Measurements on CaTe (Fm-3m) find a volume of 31.93 Å³/atom (diffraction). Calculations on B2 calcium telluride with PET-OMat-S (machine-learned potential) yield a cell volume per atom of 30 Å³ per atom.

Calculations on Ti3Mo3Al2C4 (P3m1, No. 156) with r²SCAN yield a ΔHf of -0.6 eV/atom.

With GGA-PBE, we obtain for dihafnium silicide (R-3m, No. 166) a lowest zone-center optical phonon frequency (negative if imaginary) of 131.3 cm⁻¹.

Calculations on a two-dimensional crystal of AuSb (fixed InSb cell) with GGA-PBE yield an electronic density of states near the Fermi level (within about 0.2 eV) of 0.814 states/eV per atom.

Calculations on a two-dimensional crystal of germanium monoselenide with GGA-PBE yield a CBM depth below vacuum of 3.6 eV.

With MACE-MPA-0 (machine-learned potential), we obtain for BaSc2TiO6 (R32) (remark: without LO-TO splitting) a maximum zone-center phonon frequency (no LO-TO splitting) of 731 cm⁻¹.

With GGA-PBEsol, we obtain for ordered Hg0.5Zn0.5S (P3m1, No. 156) (strained +4.5% in shear between [1-100] and [11-20]) a mean nearest-neighbour distance of 2.392 Å, a distance from sulfur to the closest atom in its first coordination shell of 2.304 Å and a distance from S to its farthest first-shell neighbor of 2.527 Å.

Calculations on ordered Ta0.2Nb0.8P (C2/m, No. 12) with GGA-PBEsol yield a ΔHf of -0.7 eV/atom.

Calculations on a sheet of HfS2 (-2% uniaxial strain along a shortest lattice vector) with RPBE yield an E_vac − E_VBM of 6.3 eV.

With HSE06@PBE, we obtain for ordered Si0.5Ge0.5 (Pmma, No. 51) (+1% biaxial (001) strain at constant perpendicular cell length) a calculated Eg^dir of 1.161 eV.

Calculations on ordered Cd0.5Hg0.5S (P3m1, No. 156) with GGA-PBE (remark: without LO-TO splitting) yield a maximum zone-center phonon frequency (no LO-TO splitting) of 296 cm⁻¹.

Calculations on GaAlNP (R3m, No. 160) (8 GPa) with PET-MAD-S 1.6 (machine-learned potential) yield a cell volume per atom of 15 Å³ per atom.

Experiment gives Ni (bcc, Im-3m) a saturation moment per atom of 0.52 μB (film under 3.5 nm thick on GaAs(001)). Calculations on nickel (Im-3m, No. 229) with GGA-PBE yield a net spin moment of 0.6 μB per atom.

With r2SCAN+rVV10, we obtain for GeAs2CS5 (P3m1) a calculated band gap of 0.0 eV.

With PBE+U, we obtain for Sr3MnTaO7 (Aea2, No. 41) a cell length a of 5.633 Å, a lattice parameter b of 5.633 Å and a c lattice constant of 21.31 Å.

With r²SCAN, we obtain for V3Cr3Ga2 (Pmm2, No. 25) an electronic density of states near the Fermi level (within about 0.2 eV) of 0.913 states/eV per atom.